| crystal | symmetry | theory | result | measured |
|---|---|---|---|---|
| CsCl-type HoRh | - | vdW-DF2 | formation energy -1.01 eV atom⁻¹ | formation enthalpy = -174 kJ/mol (298 K, high temperature calorimetry) |
| PbO | P4/nmm | r²SCAN+D3 | atomic volume 20.1 Å3/atom | volume = 19.84 Å³/atom (diffraction) |